Simulation summary

compound  symmetry  experimental value  functional  remark  ratio of bulk modulus to shear modulus  longitudinal speed of sound [km s⁻¹]  transverse speed of sound [km s⁻¹]  average sound velocity [km s⁻¹]  Debye temperature T_D [K]  lower limit of lattice thermal conductivity [W m⁻¹ K⁻¹]
cubic CrFe₄Pt  F4̄3m  -  r2SCAN  metallic, and in good metals electrons carry most of the heat  1.68  5.37  3.09  3.43  436  1.2
pyrochlore Gd₂Zr₂O₇  -  Debye temperature = 513 K; Gd2Zr2O7 (alloy, Fm-3m): longitudinal speed of sound = 6.026 km/s (98.25% dense, ultrasonic reflection), transverse speed of sound = 3.371 km/s (98.25% dense, ultrasonic reflection), mean speed of sound = 3.752 km/s (98.25% dense, ultrasonic reflection)  r2SCAN  -  1.86  6.66  3.73  4.15  520  1.4
monoclinic La₆Sb₃AsP₂  C2/m  -  r2SCAN+rVV10  metallic, and in good metals electrons carry most of the heat  1.69  4.46  2.57  2.85  269  0.54
monoclinic Ba₂Pt₆InGe  C2/m  -  r2SCAN  metallic, and in good metals electrons carry most of the heat  2.88  3.43  1.67  1.88  197  0.47
Fe7Ge3  C2/m  -  r2SCAN  metallic, and in good metals electrons carry most of the heat  2.67  5.14  2.57  2.88  369  1.1
tetragonal NbNi₃Pt₄  I4/mmm  -  r2SCAN  metallic, and in good metals electrons carry most of the heat  2.32  4.85  2.54  2.84  352  0.96
monoclinic La₄Ga₂Si₅  P2/m  -  r2SCAN  metallic, and in good metals electrons carry most of the heat  1.44  5.16  3.10  3.43  356  0.77
SrMg5Pt2  Immm  -  r2SCAN  metallic, and in good metals electrons carry most of the heat  2.07  3.90  2.11  2.36  248  0.57
triclinic ScTi₉N₉  P1̄  -  r2SCAN  metallic, and in good metals electrons carry most of the heat  1.52  9.69  5.74  6.36  875  2.5
Ba4Ir2CuZn  P-6m2  -  r2SCAN+rVV10  metallic, and in good metals electrons carry most of the heat  3.75  2.27  1.01  1.14  103  0.22
tetragonal Hf₂RhCu  P4/mmm  -  r2SCAN  metallic, and in good metals electrons carry most of the heat  3.47  4.22  1.93  2.17  252  0.68
Sc4Ru2Cu  R-3m  -  r2SCAN  metallic, and in good metals electrons carry most of the heat  3.27  5.14  2.40  2.70  304  0.79